Calculations on ZrGaAl₂ in I4/mmm with PBEsol yield a net magnetic moment μ of 0.00 μB/atom. With r2SCAN+rVV10, we obtain for Ba₄Bi₃Po₅ in P3̄m1 a net magnetic moment μ of 0.00 μB/atom. With r2SCAN+rVV10, we obtain for zircon-type calcium chromate a net magnetic moment μ of 0.00 μB/atom. Calculations on KBi(CO₃)₂ in R3̄ with r2SCAN yield a net magnetic moment μ of 0.00 μB/atom. With HSE06, we obtain for Li₂Be(CN₂)₂ in P4₂/mcm a net magnetic moment μ of 0.00 μB/atom. With r2SCAN+U, we obtain for Ac2CoInO6 in R-3 a net magnetic moment μ of 0.00 μB/atom. With r2SCAN, we obtain for LiCuF₄ in Cmmm a net magnetic moment μ of 0.00 μB/atom. With r2SCAN+rVV10, we obtain for Sr₂H₂IBr in P2₁/m a net magnetic moment μ of 0.00 μB/atom. Calculations on LiFe₂Co₂P₁₂ in C2/m with r2SCAN (remark: the magnetic order is undecided) yield a net magnetic moment μ of 0.03 μB/atom. Calculations on Zr2Tc in Cmcm with r2SCAN yield a net magnetic moment μ of 0.00 μB/atom. With r2SCAN, we obtain for Na2CaHg in P4mm a net magnetic moment μ of 0.00 μB/atom. Calculations on POBr₉ in P1̄ with r2SCAN+D4 yield a net magnetic moment μ of 0.00 μB/atom. With r2SCAN, we obtain for Li2SnSe3 in Cc a net magnetic moment μ of 0.00 μB/atom. Calculations on SnICl in P6₃mc with r2SCAN+rVV10 yield a net magnetic moment μ of 0.00 μB/atom. With r2SCAN+rVV10, we obtain for CaRu₂Si₂ in I4/mmm a net magnetic moment μ of 0.00 μB/atom. Calculations on ScHfReC₃ in P6̄m2 with r2SCAN yield a net magnetic moment μ of 0.00 μB/atom. Calculations on PbTiGeO₅ in P1 with r2SCAN yield a net magnetic moment μ of 0.00 μB/atom. With r2SCAN, we obtain for Sr₂CrOsO₆ in R3̄ a net magnetic moment μ of 0.00 μB/atom. Experimentally, it has a saturation moment per atom of 0.022 μB (polycrystal, 4.5 K, vibrating-sample magnetometry up to 35 T). With r2SCAN, we obtain for KBaHg₂Sn₂ in P3̄m1 (remark: the magnetic order is undecided) a net magnetic moment μ of 0.11 μB/atom. Calculations on kalsilite (KAlSiO₄) in P6₃ with HSE06 yield a net magnetic moment μ of 0.00 μB/atom. With r2SCAN, we obtain for Sr₂ZnWN₄ in P2₁/m a net magnetic moment μ of 0.00 μB/atom. Calculations on K₂(BF₄)(HF₂) in R3m with r2SCAN+rVV10 yield a net magnetic moment μ of 0.00 μB/atom. With r2SCAN, we obtain for lithium tungstate-IV a net magnetic moment μ of 0.00 μB/atom. Calculations on CsMgAuTe₂ in I4̄m2 with r2SCAN+rVV10 yield a net magnetic moment μ of 0.00 μB/atom.